Simulation summary

When Al2 C3 Sc2 [R-3m] is calculated with DFT-r2SCAN, the B0 is 164 GPa.
We ran DFT-r2SCAN on Ag1 B2 Li1 S4 [I-4] and found that its B0 is 86 GPa.
When CsNb16Si4Te16 [I4/m] is calculated with r²SCAN+rVV10, the B0 is 28 GPa.
When Ge2TeSe [C2/m] is calculated with r²SCAN+rVV10, the B0 is 29 GPa. In the lab, Ge2TeSe (alloy, R3m) shows a bulk modulus of 43 GPa (synchrotron powder XRD in a diamond anvil cell).